DFT results

Formula  Space group  Case  experimental value  Method  Remark  Result
TlPbLaSe₆  I4cm, No. 108  -  -  r2SCAN  -  ΔE vs. competing phases 32 meV atom⁻¹
AgCr₂OF₅  P4/mbm, No. 127  -  -  r2SCAN+U  -  largest atom-resolved magnetic moment 2.34 Bohr magnetons; μ_0M 0.00 T; lowest energy among non-FM spin configurations, referenced to FM -65 meV per magnetic atom
EuPtAlSn  Cmc21  -  -  r2SCAN  -  largest atom-resolved magnetic moment 6.80 Bohr magnetons; μ_0M 0.92 T; abs(P(E_F)) 39 %; lowest energy among non-FM spin configurations, referenced to FM 0.0 meV per magnetic atom
Pb3EuS4  Cmmm  -  -  r2SCAN+rVV10  the magnetic order is undecided  magnetization M 0.87 μB per atom
Ba5SrO2(CO4)2  C2  gap: HSE06, wavelength: 589, thickness: 500  -  r2SCAN with independent particles and HSE06's gap  -  polarization anisotropy of the absorption onset 0.28 eV; optical absorption coefficient α at 589 nm 0.00 per μm; maximum theoretical power conversion efficiency (PCE) of a solar absorber layer 500 nm thick 0.0 %; ε_∞ (IPA) 3.46; Abbe's number 46.6
CaCd₃O₄  Cmmm, No. 65  -  -  r2SCAN  -  magnetization M 0.00 μB per atom
Cs3CuCl5  C2/c  -  -  r2SCAN+rVV10  the magnetic order is undecided  largest atom-resolved magnetic moment 0.58 Bohr magnetons; μ_0M 0.04 T; lowest energy among non-FM spin configurations, referenced to FM 0.0 meV per magnetic atom
NaAlS₂  I4/mcm, No. 140  -  -  r2SCAN+rVV10  -  mass per unit volume 2.42 g/cm3; ΔE vs. competing phases 31 meV atom⁻¹; atomization energy per atom 4.14 eV atom⁻¹
NaTl2YF6  Fm-3m  -  -  PBE  -  mass per unit volume 5.80 g/cm3; ΔE vs. competing phases 5 meV atom⁻¹; atomization energy per atom 4.52 eV atom⁻¹
lanthanum yttriate  P3m1, No. 156  -  -  r2SCAN  -  enthalpy of formation -3.72 eV atom⁻¹
Pt₅GaP  P4/mmm, No. 123  -  -  r2SCAN  -  mass per unit volume 16.94 g/cm3; ΔE vs. competing phases -15 meV atom⁻¹; atomization energy per atom 5.44 eV atom⁻¹; DOS at the Fermi level 0.14 per eV per atom
NpO₂(CO₃)  Imm2, No. 44  -  -  r2SCAN+rVV10  -  mass per unit volume 5.92 g/cm3; ΔE vs. competing phases -86 meV atom⁻¹; atomization energy per atom 6.18 eV atom⁻¹
hexagonal Li2O2  P63/mmc  -  optical gap 3.0 eV (powder, 295 K, UV/Vis diffuse reflectance)  G0W0 from HSE06  -  lowest direct HSE06+G0W0 bandgap 6.77 eV; minimum direct gap minus fundamental gap (G0W0 on HSE06) 0.00 eV
NaScPt₂  Fm-3m, No. 225  -  -  r2SCAN  -  mean atomic volume 17.1 A^3/atom
AgPt₃O₆  Cmmm, No. 65  -  -  r2SCAN  -  mass per unit volume 11.21 g/cm3; ΔE vs. competing phases -17 meV atom⁻¹; atomization energy per atom 4.28 eV atom⁻¹; DOS at the Fermi level 0.24 per eV per atom
PaNI  R-3m  -  -  vdW-DF-cx  -  mass per unit volume 8.62 g/cm3; ΔE vs. competing phases -145 meV atom⁻¹
Cr₂Ru₂C  P-3m1, No. 164  no spin  -  r2SCAN  -  mass per unit volume 9.47 g/cm3; atomization energy per atom 5.36 eV atom⁻¹; DOS at the Fermi level 0.75 per eV per atom
Hf₂GeO₆  C2/c, No. 15  -  -  PBE  -  mean atomic volume 11.6 A^3/atom
Na(NH3)BH4  Cc  -  -  r2SCAN  -  magnetization M 0.00 μB per atom
K₂MnAsF  P4/nmm, No. 129  -  -  r2SCAN  -  mean atomic volume 23.5 A^3/atom
NaCu₆Sn₂  P4/mmm, No. 123  -  -  r2SCAN  -  mass per unit volume 6.97 g/cm3; ΔE vs. competing phases 75 meV atom⁻¹; atomization energy per atom 3.43 eV atom⁻¹; DOS at the Fermi level 0.45 per eV per atom
Sc₃Al(BO₃)₄  R32, No. 155  -  -  PBE  -  calculated lowest direct bandgap 3.44 eV
Cs4Rb3Ni2F11  I4mm  -  -  r2SCAN+U  -  mean atomic volume 19.9 A^3/atom
CuFe₃O₆  R3, No. 146  -  -  HSE06  -  calculated lowest direct bandgap 1.91 eV
Na₂CrF₄  P2₁/c, No. 14  -  -  r2SCAN  the magnetic order is undecided  magnetization M 0.57 μB per atom
Tl₂V₂Br₅F  P-1, No. 2  -  -  r2SCAN+U+rVV10  -  magnetization M 0.00 μB per atom
C15 HfW₂  Fd-3m, No. 227  -  -  r2SCAN+rVV10  -  calculated VBM–CBM gap 0.00 eV
Ca₂ZnN₂  I4/mmm, No. 139  -  -  HSE06  -  magnetization M 0.00 μB per atom
La₅Sb₃As  P6₃/mcm, No. 193  -  -  PET-OMat, quasi-harmonic to first order (on a structure that the potential relaxed and DFT didn't)  -  average linear thermal expansion coefficient at 300 K (machine-learning potential) 10.7 10⁻⁶/K; thermodynamic Grüneisen parameter at 300 K computed with a machine-learned interatomic potential 1.23; linear thermal expansion coefficient along the a axis at 300 K from a machine-learning potential 3.3 10⁻⁶/K; coefficient of thermal expansion in the b direction at 300 K calculated with a machine learning interatomic potential 3.3 10⁻⁶/K; α_c (300 K, MLIP) 25.4 10⁻⁶/K
NaCaZr₂F₁₁  C2/m, No. 12  -  -  r2SCAN  -  magnetization M 0.00 μB per atom
ZnBeVN₃  Cc, No. 9  -  -  r2SCAN+rVV10  -  mass per unit volume 4.68 g/cm3; ΔE vs. competing phases 31 meV atom⁻¹; atomization energy per atom 5.03 eV atom⁻¹
Mn₅Si₃  P6₃/mcm, No. 193  -  ordered moment 2.3 μB (for Mn, the largest of the sites' moments)  PBEsol  -  largest atom-resolved magnetic moment 1.45 Bohr magnetons; μ_0M 0.04 T; abs(P(E_F)) 13 %; lowest energy among non-FM spin configurations, referenced to FM -10 meV per magnetic atom